Simulation summary

compound  symmetry  method  compression modulus [GPa]  expt.
rhombohedral PbSn<sub>3</sub>S<sub>4</sub>  R-3m  GGA-PBE  53  -
hexagonal CaZnO<sub>2</sub>  P-6m2  GGA-PBE  101  -
triclinic Zr<sub>3</sub>Ge<sub>3</sub>Si<sub>6</sub>N<sub>16</sub>  P1  PET-OMat-S+D3(BJ) (machine-learned potential)  155  -
Cd6HgTe7  R3m  Stillinger-Weber (force field)  43  -
tetragonal TiSi<sub>2</sub>C<sub>3</sub>  I-4m2  PET-OMat-S (machine-learned potential)  184  -
L12 AuCu3  Pm-3m  GGA-PBEsol  170  bulk modulus = 152 GPa
tetragonal InBN<sub>2</sub>  P-4m2  PET-OMat-S+D3(BJ) (machine-learned potential)  208  -
rhombohedral Sc<sub>3</sub>InAlN<sub>5</sub>  R3m  PET-OMat-S (machine-learned potential)  195  -
1T-HfSe2  P-3m1  PBE+D3(BJ)  37  -
LaPd3Se4  Pm-3n  GGA-PBE  85  -
HfZrTiS6  P3m1  MACE-MPA-0 (machine-learned potential)  94  -
tetragonal ZrGeO<sub>4</sub>  P4/nbm  rigid-ion Morse (force field)  262  ZrGeO4 (I41/a): bulk modulus = 238 GPa (high-pressure angle-dispersive powder X-ray diffraction)